Calculated properties

| formula | space group | measured | theory | volume [Å³ per atom] |
|---|---|---|---|---|
| LiNbO3-type magnesium titanate | R3c, no. 161 | MgTiO3 (R-3): volume 10.26 Å³/atom (diffraction) | DFT-PBEsol | 10.2 |
| monoclinic Sn4Ge3 | C2/m, no. 12 | - | DFT-PBE | 25.5 |
| zinc-blende ZnTe | - | volume 28.08 Å³/atom (diffraction) | bond-order (force field) | 27.4 |
| B1 lead selenide | - | volume 28.67 Å³/atom (298 K, diffraction) | GFN1-xTB (tight binding) | 26.0 |
| monoclinic YCBr | C2/m, no. 12 | - | PBE+D3(BJ) | 21.0 |
| α-copper indium diselenide | - | volume 24.24 Å³/atom (diffraction) | SevenNet-0 (machine-learned potential) | 25.4 |
| cubic Y2ZnCu | Fm-3m, no. 225 | - | MS2 | 21.4 |
| Ti3HfCN3 | R3m | - | DFT-PBE | 10.3 |
| rhombohedral LiBiO3 (lithium bismuthate) | R-3c, no. 167 | - | DFT-PBE | 12.4 |
| pyrite-type platinum diphosphide | - | volume 15.40 Å³/atom (diffraction) | DFT-PBE | 15.8 |
| rhombohedral ordered GaP0.5Sb0.5 | R-3m, no. 166 | - | DFT-PBE | 20.7 |
| trigonal Zr2NbN3 | P-3m1, no. 164 | - | PET-OMat-S (machine-learned potential) | 11.7 |
| monoclinic silver carbonate | - | volume 12.57 Å³/atom (diffraction) | DFT-PBEsol | 12.3 |
| cubic CuAg3Cl4 | P-43m, no. 215 | - | PET-OMAD-S (machine-learned potential) | 23.5 |
| roquesite (copper indium sulfide) | - | volume 21.04 Å³/atom (diffraction) | MACE-MPA-0+D3(BJ) (machine-learned potential) | 21.1 |
| YSc2Al2N5 | C2/m | - | PET-MAD-S 1.6+D3(BJ) (machine-learned potential) | 10.7 |
| cubic Ca3GeS | Pm-3m, no. 221 | - | DFT-PBE | 29.0 |
| orthorhombic Ru3Co | Imm2, no. 44 | - | PET-OMat-S (machine-learned potential) | 13.0 |
| triclinic Al2In4P2As3Sb | P1, no. 1 | - | PET-MAD-S 1.6 (machine-learned potential) | 26.5 |
| wurtzite magnesium telluride | - | volume 32.42 Å³/atom (diffraction) | DFT-PBEsol | 33.4 |
| tetragonal bismuth oxybromide | P4/nmm, no. 129 | volume 20.64 Å³/atom (diffraction) | rVV10 | 21.7 |
| cubic perovskite potassium zinc fluoride | - | volume 13.29 Å³/atom (diffraction) | PET-MAD-S 1.6 (machine-learned potential) | 13.2 |
| pyrite iridium diselenide | - | IrSe2 (Pnma): volume 19.35 Å³/atom (diffraction) | MACE-MPA-0 (machine-learned potential) | 18.7 |
| rhombohedral LiGaTe2 (lithium gallium telluride) | R3m, no. 160 | - | DFT-PBEsol | 29.1 |